| compound | space group | case | theory | remark | result | experimental value |
|---|---|---|---|---|---|---|
| hexagonal MoVS$_4$ | P$\bar{6}$m2, #187 | Bi incorporated on the Mo sublattice (Bi$_{\mathrm{Mo}}$), 1/4 substitution | SevenNet-0 (machine-learned potential) | doubtful: it includes the strain energy of another functional's geometry | energy of substitution 4.76 eV | - |
| tetragonal molybdenum monoboride | - | (110) slab, slab thickness = 6.6 Å | DFT (PBE) | - | density of states N(E) averaged over approximately E$_F$ ± 0.4 eV 0.511 states/eV per atom | - |
| rhombohedral CaMg | R$\bar{3}$m, #166 | (11$\bar{2}$0) slab, slab thickness = 3.7 Å | DFT (PBE) | - | mean nearest-neighbour (NN) spacing 3.369 angstrom; z$_{max}$ − z$_{min}$ of the slab's atomic positions 2.189 angstrom; shortest nearest-neighbor distance 3.365 angstrom | - |
| trigonal ZnHgSTe | P3m1, #156 | (11$\bar{2}$0) slab, slab thickness = 8.6 Å | DFT (PBE) | - | surface energy 0.14 J/m² | - |
| rhombohedral GaBAs$_2$ | R3m, #160 | (11$\bar{2}$0) slab, slab thickness = 3.7 Å | PET-OMat-S (machine-learned potential) | - | surface energy 0.36 J/m² | - |
| CaMnSn | P4/nmm | (100) surface, 4.4 Å film | DFT (PBEsol) | not the ground state | mean nearest-neighbour (NN) spacing 2.766 angstrom; z$_{max}$ − z$_{min}$ of the slab's atomic positions 2.204 angstrom; shortest nearest-neighbor distance 2.666 angstrom | - |
| monoclinic sodium ferrite | C2/m, #12 | neutral vacancy on the Fe sublattice (V$_{\mathrm{Fe}}$), 32-site supercell | SCAN | - | total magnetic moment per cell 8 μB; largest local spin magnetic moment μ$_{spin}$ 3.973 μB | - |
| monoclinic Ga$_3$Al$_2$As$_2$P$_3$ | Cm, #8 | - | DFT-LDA | - | V/N 20.8 Å^3/atom | - |
| triclinic Li$_2$CuMoWO$_8$ | P1, #1 | neutral vacancy on the Li sublattice (V$_{\mathrm{Li}}$) (site 1 of 2), vs. pure elements, 26 atoms/cell | DFT (PBE) | - | formation energy 4.43 eV | - |
| 2H-tungsten(IV) sulfide | - | nanosheet, 3-layer | HSE06@PBE | - | EA 3.67 eV | WS2 (R3m): electron affinity = 3.62 eV (film, 1 layer, inverse photoemission with UPS) |
| rhombohedral Au$_2$InSnBi$_2$ | R3m, #160 | - | r2SCAN meta-GGA | doubtful | density of states N(E) averaged over approximately E$_F$ ± 0.2 eV 0.439 states/eV per atom | - |
| HfSTe | - | sheet | HSE06 hybrid DFT | doubtful | ionization potential (IP) 4.82 eV | - |
| orthorhombic Au$_3$Bi | Pmmn, #59 | (100) slab, slab thickness = 9.3 Å | RPBE | - | density of states N(E) averaged over approximately E$_F$ ± 0.2 eV 0.360 states/eV per atom | - |
| α-gallium sesquioxide | - | (0001) slab, slab thickness = 9.0 Å | PBE0@PBE | - | EA 3.21 eV | Ga2O3 (β): electron affinity = 4 eV (bulk) |
| TaNbC | P3m1 | neutral Nb vacancy, 27-atom cell, from the pure elements | DFT (PBE) | - | formation energy 4.79 eV | - |
| rutile hafnium(IV) oxide | - | (001) slab, slab thickness = 14.6 Å | DFT (PBE) | - | EA 2.00 eV | HfO2 (phase not stated): electron affinity = 2.7 eV |
| germanium | - | (001) slab, 8.6-Å-thick slab passivated with hydrogen | DFT (PBE) | - | EA 3.78 eV | - |
| MnP-type PdSi | Pnma | (010) surface, 5.2 Å film | DFT (PBEsol) | - | workfunction 4.64 eV | - |
| rhombohedral Ru$_4$GeSi$_3$ | R3, #146 | Co incorporated on the Ru sublattice (Co$_{\mathrm{Ru}}$) (next to 1 Ge, 6 Ru and 6 Si), 1/16 substitution | DFT (PBE) | - | energy of substitution 0.44 eV | - |
| half-Heusler ScPtSb | - | Ca incorporated on the Sc sublattice (Ca$_{\mathrm{Sc}}$), 1/16 substitution | r2SCAN+D3(BJ)-ATM | doubtful | energy of substitution 0.73 eV | - |
| hexagonal HfZrN$_2$ | P$\bar{6}$m2, #187 | - | DFT-LDA | - | density of states N(E) averaged over approximately E$_F$ ± 0.4 eV 0.244 states/eV per atom | - |
| cubic CaMgRb$_2$F$_6$ | Fm$\bar{3}$m, #225 | - | PET-MAD-S 1.6+D3(BJ) (machine-learned potential) | - | K$_0$ 66 GPa | - |
| orthorhombic CsKTe$_3$ | Cmc2$_1$, #36 | (110) slab, slab thickness = 20.8 Å | PW91 | - | calculated E$_g$ 0.55 eV | - |
| monoclinic Sn$_2$ZnO$_3$ | P2$_1$/m, #11 | nanosheet, 1-layer slab | PBE+D3 | - | EA 2.73 eV | - |
| orthorhombic Hf$_2$TaC$_3$ | Immm, #71 | (001) slab, slab thickness = 14.5 Å | rev-vdW-DF2 | - | workfunction 3.57 eV | - |
| orthorhombic indium monochloride | Cmcm, #63 | (001) slab, slab thickness = 11.3 Å | DFT (PBEsol) | - | calculated E$_g$ 1.72 eV | - |
| iridium | - | - | DFT (PBEsol) | - | density of states N(E) averaged over approximately E$_F$ ± 0.2 eV 0.909 states/eV per atom; average electron speed at the Fermi level 7.924 10⁵ m/s | - |
| orthorhombic TiNb$_2$N$_3$ | Cmcm, #63 | (010) slab, slab thickness = 15.3 Å | r2SCAN+SOC | - | workfunction 3.71 eV | - |
| cubic elemental cerium | Fm$\bar{3}$m, #225 | - | DFT (PBE) | - | density of states N(E) averaged over approximately E$_F$ ± 0.4 eV 2.548 states/eV per atom | - |
| rhombohedral Bi$_2$TeI | R$\bar{3}$m, #166 | P incorporated on the Te sublattice (P$_{\mathrm{Te}}$), 1/8 substitution | r2SCAN+D3(BJ) | - | energy of substitution 0.99 eV | - |
| monoclinic SnGeO$_4$ | P2$_1$/c, #14 | (001) slab, slab thickness = 9.9 Å | rigid-ion Morse (force field) | - | surface energy 2.06 J/m² | - |
| rhombohedral RbO$_3$Cl | R3m, #160 | - | DFT (PBE) | - | average electronic part of the relative permittivity 2.296; orientationally averaged refractive index in the long-wavelength limit 1.515; refractive index difference n$_e$ − n$_o$ -0.119 | refractive index = 1.572 (powder, at 589 nm, in the basal plane, grain immersion in white light) |